Simulation summary

RuZrSi4 (No. 38) by PBEsol => mean atomic volume 14.6 Å³/atom
CuNi (No. 59) by PBEsol => calculated electronic band gap 0.00 eV
WMo2N3 (C2/m), C2/m order with 50% unlike pairs by PET-OMAD-S (machine-learned potential) => mean atomic volume 9.8 Å³/atom
TiP2S6 (Fdd2) by revPBE (remark: doubtful: it includes the strain energy of another functional's geometry) => E_form -0.56 eV/atom
Ga2In4P3As3 (No. 8), +2% uniaxial strain along [001] by r2SCAN => unit-cell edge length a 13.72 Å, b 4.104 Å, c 11.97 Å, density ρ 5.020 g/cc, mean nearest-neighbor separation 2.467 Å, minimum first-shell distance around P 2.368 Å
beta-tin-type indium(III) antimonide (No. 119) by SCAN (remark: doubtful: it includes the strain energy of another functional's geometry) => E_form -0.04 eV/atom [observed: InSb (F-43m): formation enthalpy = -30.5 kJ/mol]
NbNO (I41md), -1% uniaxial strain along [110] by WC => mean atomic volume 13.1 Å³/atom [observed: unstrained NbNO (P21/c): volume = 10.65 Å³/atom (diffraction)]
NaTlI2 (No. 123), on the lattice of TlInI2 by PBEsol => mean nearest-neighbor separation 3.541 Å, average distance from the Na site to its 8 nearest neighbors 3.520 Å
ordered Ba0.5Sr0.5ZrO3 (No. 38), +4.5% biaxial strain in the (001) plane by HSE06@PBE => calculated electronic band gap 4.58 eV
MnS (P63/mmc), at 3 GPa by LDA => Fermi-level density of states 0.211 states/eV per atom, maximum site-projected spin moment 3.366 μ_B [observed: MnS (α, Fm-3m) at ambient pressure: ordered moment = 5 μB (for Mn, low temperature, neutron diffraction)]
WTeO6 (No. 148), +3% biaxial strain in the (0001) plane, other dimensions held by PET-OMat-S (machine-learned potential) => E(ε) − E(0) 10.28 meV per atom, average in-plane normal stress (+ tensile, − compressive) 4.098 GPa
V3ZrN4 (No. 221), on the lattice of Hf3ZrN4 by MACE-MPA-0 (machine-learned potential) => bulk modulus B_0 95 GPa
carbon (C) (No. 166), -3% biaxial strain in the (0001) plane by LDA => mean atomic volume 8.3 Å³/atom [observed: unstrained C (Fd-3m): volume = 5.67 Å³/atom (293 K, diffraction)]
RuMnLaSi2 (No. 119), -1.5% uniaxial strain along [100] by PBEsol => magnetization M 0.51 μB per atom
WMnSb2 (No. 164), on the lattice of VWSb2 by LAK => magnetization M 0.40 μB per atom
SnInTe2 (No. 123), +1% biaxial strain in the (001) plane by WC => D(E) averaged from about 0.2 eV below to about 0.2 eV above E_F 0.428 states/eV per atom, mean magnitude of the group velocity on the Fermi surface 5.905 10⁵ m/s
Sn3Eu (No. 221) by r2SCAN (remark: not the ground state; without LO-TO splitting) => highest optical phonon frequency at Γ 129 cm^-1
PbZn (No. 166) by optB86b-vdW => D(E) averaged from about 0.2 eV below to about 0.2 eV above E_F 0.445 states/eV per atom, mean magnitude of the group velocity on the Fermi surface 12.57 10⁵ m/s
NbSSe (No. 160), +1.6% biaxial strain in the (0001) plane by PBE+D3(BJ) => strain along the (0001) plane normal -0.510 %
Ta2ZrMgO8 (No. 3) by PBEsol => density ρ 7.244 g/cc, mean nearest-neighbor separation 1.953 Å, unit-cell edge length a 4.798 Å, b 5.689 Å, c 5.086 Å, ∠(a, c) of the conventional cell 91.67 °
InAl2Sb3 (P3m1) by PBEsol+D3 => mean atomic volume 30.9 Å³/atom
CuCo3 (No. 12) by BLYP => magnetization M 1.23 μB per atom
Zn4TeSe3 (P-43m) by PBEsol => density ρ 5.469 g/cc, mean nearest-neighbor separation 2.476 Å, unit-cell edge length a 5.750 Å, average distance from the Zn site to its 4 nearest neighbors 2.491 Å
rocksalt hafnium mononitride by WC => elastic constant C44 128.8 GPa, VRH Poisson's ratio 0.252, polycrystalline longitudinal elastic wave velocity v_l 6.058 km/s, polycrystalline transverse sound velocity 3.489 km/s, θ_D^el 512.1 K [observed: C44 = 150 GPa (rock salt), Poisson's ratio = 0.28 (sound velocity), Debye temperature = 291 K (NaCl type, 298 K, diffraction, X-ray Debye-Waller factors)]